Simulation summary

orthorhombic LaScO3 [Pnma] / MACE-MPA-0+D3(BJ) (machine-learned potential) / volume: 13.3 Å³/atom [experimental value: volume = 13.31 Å³/atom (diffraction)]
Cl1 F1 Li2 [P4/mmm, No. 123] / revTPSS / volume: 12.9 Å³/atom
Pb1 Se1, two-dimensional crystal / HSE06@PBE / electron affinity: 3.01 eV
Ag2 Co1 O2 [R-3m, No. 166] / RPBE (remark: doubtful) / density of states within about 0.2 eV of the Fermi level: 0.394 states/eV per atom / spin polarisation near the Fermi level: -57.49 %
Pb1 Si5 [P3m1, No. 156] / PBEsol / density of states within about 0.2 eV of the Fermi level: 0.179 states/eV per atom / shear modulus (Hill average): 35.64 GPa / Young's modulus (Hill average): 91.87 GPa / elastic constant C11: 119.8 GPa / elastic constant C12: 52.61 GPa / elastic constant C13: 41.06 GPa
Mn6GaSn [P-6m2], spins ferromagnetic / LDA / magnetic moment: 0.89 μB/atom
Mn1 Na1 O2 [P-1, No. 2], +0.5% [001] uniaxial strain / PET-OMat-S (machine-learned potential) / energy relative to the unstrained cell: 0.132 meV/atom / uniaxial stress, positive in tension: 0.762 GPa
CuInO2 [P4mm] / PBE+D3(BJ) / formation energy: -0.74 eV/atom
Fe1 O3 S1 Sc2 [P-6m2, No. 187], ferromagnetic (10-10) sheets with alternating magnetization / PBEsol / density: 3.842 g/cm³ / mean distance to the nearest neighbour: 2.063 Å
HfSSe, sheet, +3.2% uniaxial strain along a shortest lattice vector / PBE / lowest optical phonon at the zone centre (negative if imaginary): 97.81 cm⁻¹
Ge2 Si1 Sn1 [P3m1, No. 156] / PBE (remark: without LO-TO splitting) / highest zone-center phonon: 342 cm-1
Cl1 P1 Zn2 [P3m1, No. 156] / HSE06 / calculated band gap: 0.43 eV
Al2 N5 Sc2 Y1 [R3m, No. 160] / r²SCAN / hole mass (harmonic mean over directions): 0.448 m_e
Ge1 Si7 [P-43m, No. 215], under biaxial strain of -2.4% in the (001) plane / Tersoff (force field) / volume: 19.8 Å³/atom
Ge1 O6 Pb2 [C2, No. 5] / PBEsol / mean distance from the Pb site to its 4 nearest neighbours: 2.153 Å
MnBr2, sheet, +0.5% biaxial strain in its plane / PBE / mean distance to the nearest neighbour: 2.709 Å / height between the outermost atoms: 3.001 Å / shortest distance from Br to its first shell of neighbours: 2.709 Å / longest distance from Br to its first shell of neighbours: 2.709 Å
HfSiO4 [F-43m] / PBE+rVV10L / electron effective mass: 0.64 m_e
Cr7 Ta6 [R-3m, No. 166] / MACE-MPA-0 (machine-learned potential) / volume: 14.8 Å³/atom
Ba1 O6 Pb1 Zr2 [Amm2, No. 38], external pressure of 3 GPa / PBE / hole mass (harmonic mean over directions): 1.635 m_e
Cd1 S1 Te3 Zn3 [Pmm2, No. 25] / PBE / electron effective mass: 0.08 m_e
51R-SiC [R3m] / r2SCAN+rVV10 / electron effective mass: 0.47 m_e [experimental value: SiC (phase not stated): electron mass = 0.6 m_e (mean value)]
cubic BaZrO3 [Pm-3m], -1.5% biaxial strain in the (001) plane / PBE / static dielectric constant: 69.9 [experimental value: unstrained BaZrO3 (perovskite, Pm-3m): static permittivity = 43 (298 K)]
Ag1 Au2 Cu1 Sn4 [P2/m, No. 10] / SevenNet-l3i5 (machine-learned potential) / volume: 22.7 Å³/atom
Cs1 H4 Li1 O5 S1 [Cm, No. 8], +3% biaxial strain in (001), no Poisson relaxation / HSE06@PBE / calculated smallest direct gap: 5.825 eV
Bi1 Li1 O3 [R-3c, No. 167] / mBJ / calculated smallest direct gap: 1.147 eV [experimental value: Bi1 Li1 O3 (Pccn): optical gap = 1.7 eV (diffuse reflectance)]
Mg1 O2 Zn1 [R-3m, No. 166] / PET-OMAD-S (machine-learned potential) / bulk modulus: 175 GPa
Li1 S3 Ta1 [Amm2, No. 38] / LDA / formation energy: -1.05 eV/atom
wurtzite GaAs [P63mc], -2% biaxial strain in the (10-10) plane / PBE / energy relative to the unstrained cell: 8.604 meV/atom / mean in-plane stress, positive in tension: -2.918 GPa
Ge2 Sb1 Sc1 Te5 [P3m1, No. 156] / LDA / volume: 27.8 Å³/atom
4H-SnS₂ / PBE+D3(BJ) / bulk modulus: 36 GPa [experimental value: SnS2 (berndtite, P-3m1): bulk modulus = 29 GPa (single crystal, isothermal, linear P-V fit to 5 GPa, static compression)]
Hf2S3Se [P3m1] / PBE+D3(BJ) / electron effective mass: 0.60 m_e
GaAl2As3 [I-4m2], -1% uniaxial strain along [001] / GFN1-xTB (tight binding) / energy relative to the unstrained cell: 0.318 meV/atom / uniaxial stress, positive in tension: -0.466 GPa